Computed values

| compound | space group | functional | volume [Å³ per atom] | expt. |
|---|---|---|---|---|
| NbSiAs2Te | P3m1 | r2SCAN+rVV10 | 23.6 | - |
| NiSe2 | P-3m1 | r2SCAN+rVV10 | 18.0 | NiSe2 (Pa-3): volume = 17.65 Å³/atom (diffraction) |
| orthorhombic Ac2RuIn | Pmmn | r2SCAN+rVV10 | 30.6 | - |
| Li2MgGeO4 | Pmn21 | r²SCAN | 10.7 | - |
| orthorhombic FeAl6 | Cmcm | r²SCAN | 14.7 | - |
| rhombohedral NaBa3TaO6 | R-3c | r²SCAN | 16.6 | - |
| Tl2ZnSe2 | P-4m2 | HSE06+D3 | 25.8 | - |
| cubic SrYNi4 | F-43m | r²SCAN | 15.7 | - |